DFT results

Crystal & Symmetry & System & Method & Remark & Result & expt. \\
\hline
Sb2AsS2 & C2/m & Ir substituting for Sb (5-fold site), 1 in 12 & vdW-DF2 & doubtful: it includes the strain energy of another functional's geometry & energy of substitution 0.60 eV & - \\
monoclinic aluminum orthoniobate & - & (001) slab, 12.3 Å thick film & HSE06@PBE & - & electron affinity (EA) 2.79 eV & - \\
hematite (diiron trioxide) & - & - & HSEsol & - & largest atomic spin magnetic moment 4.169 μB & ordered moment 4.9 μB (α, for Fe) \\
Ba2Sc2O5 & P4/mmm & yttrium substitutional on scandium, 1 out of 8 & DSH & - & computed largest energy gap near the Fermi level 4.147 eV; computed highest occupied to lowest unoccupied eigenvalue gap 4.147 eV & - \\
Sr2Pd4AuGa3 & P-4m2 & neutral gold self-interstitial, 30-atom cell, μ_i = μ_i(pure element) & hybrid DFT (HSE06) & doubtful: it includes the strain energy of another functional's geometry & energy of formation 0.29 eV & - \\
Sr2Pt4NiGe3 & P-4m2 & neutral strontium self-interstitial, simulation box of 30 atoms & DFT (r2SCAN) & - & mean density of states in a window of roughly ±0.4 eV centred on E_F 0.469 states/eV per atom & - \\
K2AgVS4 & Fddd & - & PET-MAD-S 1.6+D3(BJ) (machine-learned potential) & - & mean atomic volume 25.0 A^3/atom & volume 26.18 Å³/atom (diffraction) \\
Ni2PtF8 & C2/m & (001) slab, 8.3 Å thick film & HISS & not the ground state & largest atomic spin magnetic moment 1.804 μB & - \\
MgCd4S3Te2 & Cm & - & hybrid DFT (HSE06) & - & a 7.498 Å; b lattice parameter 4.329 Å; lattice parameter c 17.95 Å; density ρ 4.750 g/cc; mean nearest-neighbour (NN) spacing 2.612 Å; average bond length from Te to its 4 closest atoms 2.762 Å & - \\
In3AlN4 & Pmm2 & - & hybrid DFT (HSE06) & - & computed largest energy gap near the Fermi level 1.261 eV; computed highest occupied to lowest unoccupied eigenvalue gap 1.261 eV & - \\
Ga5AlP4Sb2 & Pmm2 & germanium substitutional on phosphorus (next to 4 Ga), 1 out of 8 & hybrid DFT (HSE06) & doubtful & net magnetic moment of the simulation cell (spin only) 0.500 μB; largest atomic spin magnetic moment 0.056 μB & - \\
Al3PO7 & R3m & - & hybrid DFT (HSE06) & - & computed largest energy gap near the Fermi level 7.458 eV; computed highest occupied to lowest unoccupied eigenvalue gap 7.458 eV & - \\
CuGe2As3 & Imm2 & (010) surface, 11.8 Å film & r2SCAN+SOC & - & γ_surf 0.74 J/m2 & - \\
CsRbC2 & Pnma & neutral antisite cesium on the rubidium sublattice, simulation box of 32 atoms & r2SCAN+D3(BJ)-ATM & - & computed largest energy gap near the Fermi level 3.731 eV; computed highest occupied to lowest unoccupied eigenvalue gap 3.731 eV & - \\
La2AgP2O & C2/m & (110) slab, 4.0 Å thick film & HISS+SOC & - & electron affinity (EA) 1.89 eV & - \\
MoWPt6Cu4 & I4/mmm & - & rev-vdW-DF2 & doubtful: it includes the strain energy of another functional's geometry & excess enthalpy over a mechanical mixture of P4/mmm MoPt3Cu2 and P4/mmm WPt3Cu2 -1.500 meV/atom & - \\